AlInMg₆ [P4/mmm, No. 123] by PBEsol => volume per atom 21.3 Å3/atom
Ag₃Al₂Sr [P6/mmm, No. 191] by MACE-MPA-0 (machine-learned potential) => volume per atom 21.4 Å3/atom
antiperovskite Ca₃OSn, at 0.5 GPa by optB88-vdW => volume per atom 22.2 Å3/atom [lab value: Ca3OSn (Pm-3m) at ambient pressure: volume 22.59 Å³/atom (diffraction)]
Pb₃Pt₃Se₅Te [P3m1, No. 156] by PBEsol => volume per atom 23.3 Å3/atom
Pb4CdTe5 [Immm] by r2SCAN => volume per atom 33.6 Å3/atom
V7Co [I4/mmm] by HSE06 => volume per atom 12.5 Å3/atom
CoNiPd₂Sb₈ [P1̄, No. 2], (001)-plane biaxial strain: -0.75% by r2SCAN => volume per atom 21.5 Å3/atom
Br₅Cs₂OTa [I4mm, No. 107], at 6 GPa by PET-MAD-S 1.6 (machine-learned potential) => volume per atom 26.9 Å3/atom